First-principles data

We ran PBE0 on WMoS2Se2 (P-6m2) (at 2 GPa) and found that its computed smallest direct gap is 1.862 eV. Experimentally, WMoS2Se2 (alloy, P63/mmc) has an optical gap of 1.74 eV (nanostructure, UV-Vis absorbance). We ran GW (G0W0@PBEsol) on ZnBaNF (P4/nmm) and found that its computed smallest direct gap is 2.398 eV. When InAlO₃ (R-3) is calculated with DFT-PBEsol, the computed smallest direct gap is 2.804 eV. When Sn₃GeSi₂N₈ (Pm) (+1.5% uniaxial deformation along [010], cell otherwise fixed) is calculated with optB88-vdW, the computed smallest direct gap is 1.055 eV. We ran DFT-PBEsol on Ca2Br3Cl (Pm) (-1.2% uniaxial strain along [001]) and found that its computed smallest direct gap is 4.464 eV. When Bi₄Pb₇Se₁₃ (C2/m) ([100] axis strained uniaxially by -1%) is calculated with DFT (LDA), the computed smallest direct gap is 0.325 eV. In the lab, unstrained Bi4Pb7Se13 (monoclinic, C2/m) shows a band gap of 0.29 eV. When Ga₄TeSe₃ (P3m1) (at p = 4 GPa) is calculated with HSE06@PBE, the computed smallest direct gap is 1.268 eV. We ran HSE06@PBE on WMoS2Te2 (Cm) (+0.75% biaxial strain in the (100) plane) and found that its computed smallest direct gap is 1.443 eV. When SrZrO3 (P4mm) is calculated with PBE0@PBE, the computed smallest direct gap is 6.325 eV. We ran rSCAN on ScN (Fm-3m) (+2% uniaxial strain along [111]) and found that its computed smallest direct gap is 1.128 eV. Experimentally, unstrained ScN (rock-salt, Fm-3m) has a smallest direct gap of 2.1 eV. When MoLiCsS₄ (F-43m) is calculated with DFT-PBE, the computed smallest direct gap is 1.780 eV. When tetragonal TiBaO₃ (P4mm) ([001] axis strained uniaxially by +1.2%) is calculated with DFT-PBE, the computed smallest direct gap is 2.385 eV. Experimentally, unstrained TiBaO3 (tetragonal, P4mm) has a smallest direct gap of 3.05 eV (single crystal, 298 K, from k^2 extrapolation, optical absorption edge). When LaScB2O6 (R-3) (+1.5% uniaxial strain along [11-20], other dimensions held) is calculated with DFT (r2SCAN), the computed smallest direct gap is 5.202 eV. We ran HSE06@PBE on wurtzite ZnTe and found that its computed smallest direct gap is 2.242 eV. Experimentally, ZnTe (P63mc) has a band gap of 2.3 eV (nanostructure, micro-photoluminescence of single nanowires at room temperature). We ran DFT-PBE on TiAl₂PbO₆ (I-42m) and found that its computed smallest direct gap is 1.353 eV. When CdZnSe2 (R3m) (on the lattice of MgZnSe2) is calculated with HSE06@PBE, the computed smallest direct gap is 1.722 eV. In experiments on unstrained CdZnSe2 (alloy, F-43m), the band gap is 2.1 eV (experimental value quoted from Adachi's 2009 compilation). When ZnMg₂O₃ (P-3m1) is calculated with GW (G0W0@PBE), the computed smallest direct gap is 5.639 eV. We ran hybrid DFT (HSE06) on cubic PbCsBr₃ (-2% (111) biaxial strain) and found that its computed smallest direct gap is 2.235 eV. We ran PW91 on beta-Ag2Te (P21/c) (+4.5% biaxial strain in the (001) plane) (remark: doubtful: the gap is so narrow that the bands may be crossed or inverted) and found that its computed smallest direct gap is 0.149 eV. When HfSSe (P3m1) ([1-100] axis strained uniaxially by +0.75%) is calculated with HSE06@PBE, the computed smallest direct gap is 2.490 eV. We ran DFT (LDA) on trigonal GeSb₄Te₇ (+2% (0001) biaxial strain) (remark: doubtful: the gap is so narrow that the bands may be crossed or inverted) and found that its computed smallest direct gap is 0.017 eV. We ran LAK on Ge₃Si (R-3m) (+1.5% [11-20]/[1-100] shear strain) and found that its computed smallest direct gap is 0.903 eV. We ran DFT (r2SCAN) on MgK₂H₄ (I4/mmm) and found that its computed smallest direct gap is 4.386 eV. When MoWSSe₃ (P3m1) (+2% (0001) biaxial strain) is calculated with PBE0@PBE, the computed smallest direct gap is 2.493 eV.